* rhombohedral Al6BAs7 (space group R3m): LC-ωPBE (remark: doubtful: the result may have an error that comes from the set-up or the analysis) calculated band gap 9.52 eV
* In3Ga3Sb2P4 (space group Cm), -0.8% biaxial strain in the (001) plane: HSE06 calculated band gap 0.74 eV
* orthorhombic W2V2CN3 (space group Cmmm), constrained to the Ti2V2CN3 lattice: r2SCAN+rVV10 calculated band gap 0.00 eV
* hexagonal ZrPtGe (space group P63mc): HSE06 calculated band gap 0.00 eV
* tetragonal Cr4Mg (space group I4/m): HSE06 calculated band gap 0.00 eV
* orthorhombic MnCd3O4 (space group Pmmm): HSE06 (remark: not the ground state; doubtful) calculated band gap 0.22 eV
* tetragonal FeS (space group P4/nmm), -1% uniaxial strain parallel to [100]: HSE06+D3(BJ) calculated band gap 0.00 eV; vs observed: unstrained FeS (phase not stated): band gap 0.1 eV
* rhombohedral CoI3 (space group R-3): OFR2 calculated band gap 0.85 eV
* orthorhombic In2Al2As3Sb (space group Pmm2): GW (G0W0@r2SCAN) calculated band gap 1.18 eV
* chalcopyrite MgGeP2, [100], [001] shear strain component = +1.5%: LC-ωPBE+SOC calculated band gap 6.30 eV; vs observed: unstrained MgGeP2 (sphalerite, F-43m): band gap 2.0 eV
* orthorhombic ScGaAl3As5 (space group Imm2): B1WC calculated band gap 1.95 eV
* InAl2N3 (space group P3m1), at 3 GPa: SOGGA11 calculated band gap 1.34 eV
* tetragonal ZnGeP2 (space group P-4m2): TASK calculated band gap 0.87 eV; vs observed: ZnGeP2 (I-42d): band gap 2.0 eV (single crystal, absorption edge and electroreflectance)
* Pt6Al2B (space group Fm-3m): HSEsol+SOC calculated band gap 0.00 eV
* orthorhombic VW2NbSi4 (space group Pmm2): HSE06 calculated band gap 0.00 eV
* K2CdSnS4 (space group I-42m), +1.5% biaxial strain in the (110) plane, other dimensions held: BLYP calculated band gap 2.17 eV; vs observed: unstrained K2CdSnS4 (monoclinic): band gap 2.2 eV
* trigonal AgTlGeF6 (space group P312): mBJ calculated band gap 5.01 eV
* monoclinic TaTiSi4 (space group C2/m): LDA calculated band gap 0.00 eV
* orthorhombic Al6P5As (space group C222): DD-r2SCANH calculated band gap 2.36 eV
* CaCdAsH (space group P63mc): LDA calculated band gap 0.91 eV
* PS2 (space group C2/m): LDA calculated band gap 0.65 eV
* antiperovskite Mn3PtN (space group Pm-3m): r²SCAN (remark: not the ground state) calculated band gap 0.00 eV
* cubic Ba2InPO6 (space group Fm-3m), under biaxial strain of +1.5% in the (001) plane: HSE06 calculated band gap 2.09 eV
* tetragonal Li2NaTaS4 (space group P-42m), +4.5% biaxial (001) strain at constant perpendicular cell length: evGW@r2SCAN calculated band gap 6.73 eV